HSEsol gives SrNiAuZn2 [Cmcm] a computed E_gap of 0.00 eV. DFT (LDA) gives SnGe6C [Pm] a computed E_gap of 0.00 eV. DFT-HSE06 gives PtIr3Ge2Si2 [Amm2] a computed E_gap of 0.00 eV. LDA (VWN) predicts that MgLa2HfO6 [R-3] (on the lattice of MgLa2GeO6) has a computed E_gap of 4.36 eV. DFT (LDA) predicts that NaPtPS2O2 [Ima2] has a computed E_gap of 1.73 eV. evGW0@r2SCAN gives ordered Ga0.6Al0.4As0.2Sb0.8 [Imm2] (uniaxially strained by +0.75% along [010]) a computed E_gap of 1.11 eV. DFT-HSE06 gives ordered Sc0.75In0.25N [I4/mmm] (external pressure of 1.5 GPa) a computed E_gap of 1.61 eV. As measured, Mo0.5W0.5SSe (alloy, P63/mmc) has an optical gap of 1.74 eV (nanostructure, UV-Vis absorbance). DD-PBE0 predicts that ordered Mo0.5W0.5SSe [Cm] has a computed E_gap of 1.30 eV. DFT-HSE06 predicts that HfV2B6 [P6/mmm] has a computed E_gap of 0.00 eV. optB88-vdW predicts that AgGeTaO5 [C2/c] has a computed E_gap of 2.24 eV. DFT-HSE06 predicts that RuCu2Al3 [P-3m1] has a computed E_gap of 0.00 eV. As measured, LaVO4 (monoclinic monazite, P21/c) has a band gap of 3.5 eV (powder). GW (G0W0 from r2SCAN) predicts that lanthanum orthovanadate (LaVO4) [I41/a] has a computed E_gap of 5.07 eV. DD-RSH-CAM predicts that B2CO [I-42d] (external pressure of 10 GPa) has a computed E_gap of 5.09 eV. DD-r2SCANH gives RbTlPdF3Br [Pm] a computed E_gap of 4.47 eV. vdW-DF-cx predicts that Sc2N [R-3m] has a computed E_gap of 0.00 eV. DFT-r2SCAN gives Pb5CdS5Se [P3m1] (uniaxially strained by -1% along [0001]) a computed E_gap of 0.77 eV. DFT-HSE06 gives Cs2AgRhF6 [Fm-3m] (fixed Cs2KRhF6 cell) a computed E_gap of 3.42 eV. r2SCAN0 predicts that ordered Ca2AsBr0.5I0.5 [R-3m] (shear strain of +4.5% between the [11-20] and [1-100] directions) has a computed E_gap of 2.98 eV. DFT-HSE06 gives La2InGaO6 [R-3] a computed E_gap of 5.03 eV. DFT-HSE06 predicts that ZrVW [Imma] has a computed E_gap of 0.00 eV. HISS predicts that Ba2AgAuSb2 [Pc] (uniaxially strained by -0.5% along [100]) has a computed E_gap of 0.53 eV. DFT-HSE06 gives Al5AsSb4 [R3m] (+3% uniaxial strain along [1-100]) a computed E_gap of 0.90 eV. DD-RSH-CAM predicts that MgV2O6 [C2/m] has a computed E_gap of 5.78 eV. As measured, SiSe2 (phase not stated) at ambient pressure has a band gap of 2.4 eV. DD-RSH-CAM predicts that silicon(IV) selenide (SiSe2) [Ibam] (external pressure of 6 GPa) has a computed E_gap of 2.17 eV. DFT-HSE06 predicts that WTeO6 [R-3] has a computed E_gap of 3.38 eV. DFT-HSE06 gives BaCu2Si [P63/mmc] a computed E_gap of 0.00 eV. DFT-HSE06 predicts that CsLiSnBr5Cl [P1] has a computed E_gap of 3.27 eV. In the lab, BeO (P63mc) shows a band gap of 10.6 eV. evGW0@PBEsol predicts that beryllium monoxide (BeO) [I4/m] has a computed E_gap of 9.47 eV. rev-vdW-DF2 predicts that BaYSe2F [P4/mmm] ((001) plane strained biaxially by -3%, remaining dimensions unchanged) has a computed E_gap of 1.33 eV. DFT-HSE06 gives AuMnSb [P4/nmm] (remark: not the ground state) a computed E_gap of 0.00 eV. When unstrained InSbSe3 (α, orthorhombic) is measured, the band gap is 1.1 eV. PBEsol+D3(BJ) gives InSbSe3 [Cmc21] (uniaxially strained by +1.5% along [100]) (remark: doubtful: the gap is so narrow that the bands may be crossed or inverted) a computed E_gap of 0.13 eV. WC gives GaBP2 [P3m1] (biaxially strained by +0.8% in the (10-10) plane) a computed E_gap of 0.21 eV.